Simulation summary

Ti$_{2}$HfO$_{5}$ in Cm, -2.4% (001) biaxial strain by r2SCAN meta-GGA => volume per atom 11.4 A^3/atom
InAg$_{3}$O$_{2}$ in Cmme, at 2 GPa by DFT (PBEsol) => volume per atom 17.0 A^3/atom
SnSiO$_{4}$ in C2/m, -2% (100) biaxial strain by DFT (PBEsol) => volume per atom 18.7 A^3/atom
Sn$_{4}$Ge$_{9}$Si$_{3}$ in P3m1 by DFT (PBEsol) => volume per atom 25.0 A^3/atom
Ga$_{4}$AsSb$_{3}$ in P-43m by DFT (PBEsol) => volume per atom 27.0 A^3/atom
beta′-AgZn, -0.75% (001) biaxial strain by DFT (PBE) => volume per atom 16.3 A^3/atom [lab value: unstrained AgZn (Pm-3m): volume = 15.72 Å³/atom (diffraction)]
GaCdInO$_{4}$ in R3m, at 7.5 GPa by DFT-LDA => volume per atom 11.9 A^3/atom
Ga$_{5}$P$_{4}$Sb in I-4m2 by BLYP => volume per atom 24.1 A^3/atom
ScTaO$_{4}$ in P2$_{1}$, +0.5% [100] uniaxial strain by DFT (PBE) => volume per atom 11.2 A^3/atom
HfZrSiGeO$_{8}$ in I-4m2 by DFT (PBEsol) => volume per atom 11.2 A^3/atom
Ni$_{3}$S$_{2}$ in R32 by PET-OMAD-S (machine-learned potential) => volume per atom 12.8 A^3/atom [lab value: volume = 13.60 Å³/atom (diffraction)]
MgGeO$_{2}$ in P4mm by rev-vdW-DF2 (remark: doubtful) => volume per atom 15.7 A^3/atom
FeSb in P63/mmc by DFT (PBE) (remark: doubtful) => volume per atom 17.1 A^3/atom
Zn$_{2}$SiO$_{4}$ in Pbam by DFT (PBEsol) => volume per atom 9.2 A^3/atom [lab value: Zn2SiO4 (R-3): volume = 12.42 Å³/atom (diffraction)]
FeNiB$_{2}$ in Pmc2$_{1}$ by DFT (PBEsol) => volume per atom 7.7 A^3/atom
tetragonal γ-LiAlO$_{2}$, +1.6% (001) biaxial strain by rigid-ion Morse (force field) => volume per atom 10.2 A^3/atom [lab value: unstrained LiAlO2 (P41212): volume = 10.52 Å³/atom (diffraction)]
Ga$_{3}$PAs$_{2}$ in P3m1 by PET-OMat-S (machine-learned potential) => volume per atom 22.8 A^3/atom
KAgBr$_{2}$ in P-3m1, +0.75% (0001) biaxial strain by DFT-LDA => volume per atom 27.1 A^3/atom
GaAlN$_{2}$ in Cm by DFT (PBEsol) => volume per atom 10.9 A^3/atom
HfSi3O8 in P3m1 by MACE-MPA-0+D3(BJ) (machine-learned potential) => volume per atom 19.9 A^3/atom
Ga$_{3}$AlP$_{3}$Sb in P3m1, +3% (10-10) biaxial strain by GFN1-xTB (tight binding) => volume per atom 24.3 A^3/atom
LiMgBO3 in C2/c by DFT-LDA => volume per atom 8.7 A^3/atom
naquite (FeSi) by DFT-LDA => volume per atom 10.5 A^3/atom
ZnNiCo$_{4}$S$_{8}$ in F-43m by PET-OMat-S (machine-learned potential) => volume per atom 15.3 A^3/atom